DFT results

Formula, Symmetry, Case, Method, Remark, Magnetic moment per atom [Bohr magnetons per atom], measured
FeCo₂Ni₂, R3m, -, GGA-PBEsol, -, 1.37, -
Fe₂Ga₃(0001) surface, P3̄m1, 19.5 Å film, HSEsol, -, 1.06, -
MnNiSn(110) surface, F4̄3m, 10.2 Å film, GGA-PBEsol, -, 1.27, -
Co₅Cu₇, Cmmm, -, GGA-PBEsol, -, 0.64, -
alpha-dicobalt silicide(110) surface, -, 7.3 Å film, HSE, -, 0.93, -
FeCo₃, R3̄m, -, HISS, -, 2.15, -
FeCo₂Ni(112̄0) surface, R3m, 3.7 Å film, r²SCAN, -, 1.94, -
Ca₂FeO₃Br, P4/nmm, -, HISS, not the ground state, 0.71, -
HfV₂SnS₈, Pm, "isolated sheet, 2 layers", HISS, -, 0.17, -
TaCo2Te3, P21/m, -, HSE, -, 0.50, -
orthorhombic gadolinium orthochromite(001) surface, -, 10.5 Å film, r²SCAN, not the ground state, 2.00, -
Ba₂CaRuO₆(110) surface, Fm3̄m, 11.7 Å film, r²SCAN, not the ground state, 0.20, -
CuC₄N₂H₄Cl₂, C2/m, "isolated sheet, 1 layer", HISS, -, 0.08, -
Ti3Au4Al, I4/mmm, "(100) surface, 4.4 Å film", r²SCAN, -, 0.44, -
Dy₂Pd₂Cd, P4/mbm, -, PBEsol+U, -, 2.07, -
K₂RuBr₆(110) surface, C2/m, 11.7 Å film, GGA-PBEsol, -, 0.22, -
VRuCoGa, P4mm, -, HSE, -, 0.29, "VRuCoGa (alloy, Pm-3m): saturation moment per atom = 0.21 μB (5 K, VSM magnetisation isotherm up to 40 kOe)"
CeCoGe₃(100) surface, I4mm, 6.4 Å film, optPBE-vdW, -, 0.11, -
VAlO₃, P2₁/m, -, vdW-DF2, not the ground state, 0.40, -
CoPd₃(110) surface, P4/mmm, 5.7 Å film, HSE, -, 0.82, -
Ca₂Cu₂CoO₂S₂, I4/mmm, -, DFT-LDA, doubtful, 0.19, -
YNiF₅, C2/c, -, BEEF-vdW, not the ground state, 0.29, -
EuIn₄, -, "(110)-oriented film, about 9 Å thick", r²SCAN+SOC, -, 1.44, -
TiNb₂Mn₃(110) surface, P4/mmm, 8.5 Å film, r²SCAN, doubtful, 0.53, -
MnPdTe4, C2/m, -, HLE17, -, 0.54, -
Ba₂DySbS₆, Fm3̄m, -, r²SCAN+SOC, -, 0.50, -
Sr₃Rh₄Zn₂, -, "(001)-oriented film, about 8 Å thick (on the ordered crystal's own axes), with Ir for the outermost Rh", LDA (VWN), -, 0.00, -
TiCo₆Sn₆, P6/mmm, -, GGA-PBEsol, -, 0.06, -
D019 MoCo3, P63/mmc, "(0001) surface, 6.0 Å film", WC, -, 0.43, -
RuRhFe₂P₄, Pm, -, r²SCAN+SOC, -, 0.01, -
MnCo2Al, Fm-3m, -, GGA-PBEsol, -, 1.00, saturation moment per atom = 1.01 μB (bulk)
Ti₃CrRu₄, P4/mmm, -, HSEsol, -, 0.31, -